DFT results

Ge1 Hg1 Li4 O4 (space group C2/m, No. 12), at 3 GPa | DFT-PBE | mean atomic volume 10.9 Å³ per atom
B6 Ba2 Cd1 O12 (space group R-3, No. 148) | SevenNet-0 (machine-learned potential) | mean atomic volume 12.8 Å³ per atom
Cu3 S2 Se2 Ta1 (space group Cmm2, No. 35), under biaxial strain of -1% in the (001) plane | PET-MAD-S 1.6 (machine-learned potential) | mean atomic volume 21.4 Å³ per atom
cubic perovskite cesium calcium bromide (space group Pm-3m, No. 221) | DFT-r2SCAN | mean atomic volume 37.3 Å³ per atom
Li2P3 (space group C2/m), at 1.5 GPa | PET-OMat-S+D3(BJ) (machine-learned potential) | mean atomic volume 17.4 Å³ per atom
Bh CoPt (space group P-6m2) | DFT-PBE | mean atomic volume 13.7 Å³ per atom [measured: CoPt (P4/mmm): volume 13.34 Å³/atom (diffraction)]
O1 Zr3 (space group P6322, No. 182), under biaxial strain of +0.5% in the (10-10) plane | MACE-MPA-0 (machine-learned potential) | mean atomic volume 18.4 Å³ per atom [measured: unstrained O1 Zr3 (R-3c): volume 17.83 Å³/atom (diffraction)]
titanium orthosilicate (space group F-43m, No. 216) | BLYP | mean atomic volume 21.5 Å³ per atom
C2 Ga2 P1 (space group I4/mmm, No. 139) | DFT-PBEsol | mean atomic volume 11.4 Å³ per atom
C2 Cd2 Co3 Ni3 (space group P4mm, No. 99) | DFT-PBE | mean atomic volume 11.3 Å³ per atom
Co1 Ni1 Si2 (space group Pmn21, No. 31), under biaxial strain of +2% in the (100) plane | PET-OMat-S (machine-learned potential) | mean atomic volume 12.0 Å³ per atom
B1 N2 Sc1 (space group P-62m, No. 189) | r2SCAN+rVV10 | mean atomic volume 10.7 Å³ per atom
platinum monogermanide (space group P63/mmc, No. 194) | DFT-PBE | mean atomic volume 17.6 Å³ per atom [measured: PtGe (Pnma): volume 16.14 Å³/atom (diffraction)]
ordered In0.4Ga0.6N (space group R3m, No. 160), under biaxial strain of -1.2% in the (0001) plane | GFN1-xTB (tight binding) | mean atomic volume 14.2 Å³ per atom
Cu4 Mg1 O5 (space group R-3m, No. 166) | DFT-PBEsol (remark: doubtful) | mean atomic volume 9.2 Å³ per atom
Ni2PdIn3 (space group Cmmm), +2% biaxial strain in the (001) plane | CHGNet 0.3.0 (machine-learned potential) | mean atomic volume 19.0 Å³ per atom